We ran PET-OMat-S (machine-learned potential) on SrNi2F6 in P-31m (remark: without LO-TO splitting) and found that its highest phonon wavenumber at q = 0 (without LO–TO splitting) is 442 cm⁻¹. When Heusler Co2MnSb is calculated with r²SCAN+rVV10, the ΔE_f is -0.22 eV atom⁻¹. We ran r2SCAN on tetragonal Ru2 Si1 W1 in P4/mmm, tetragonal and found that its K_0 is 312 GPa. When c-Zr3N4 in I-43d, cubic (-0.5% biaxial strain parallel to (110)) is calculated with PBEsol, the mean atomic volume is 10.7 A^3/atom. When unstrained Zr3N4 (I-43d) is measured, the volume is 10.94 Å³/atom (diffraction). When HfNb2C3 in P-3m1 is calculated with HSE12s, the calculated bandgap is 0.00 eV. We ran PET-OMAD-S (machine-learned potential) on orthorhombic B4 V1 Zr2 in Immm, orthorhombic (-1.2% biaxial strain parallel to (001)) and found that its E_strained − E_unstrained is 3.538 meV atom⁻¹ and its average in-plane stress (tensile positive) is -4.484 GPa. We ran HSE06 on tetragonal ordered NbHfGe0.5Si0.5 in P4mm, tetragonal (in the unit cell of Nb2Ti2GeSi) (remark: without LO-TO splitting) and found that its highest phonon wavenumber at q = 0 (without LO–TO splitting) is 437 cm⁻¹. When tetragonal ordered CdSn0.5Si0.5N2 in I-4, tetragonal is calculated with PBEsol, the ΔE_f is -0.24 eV atom⁻¹.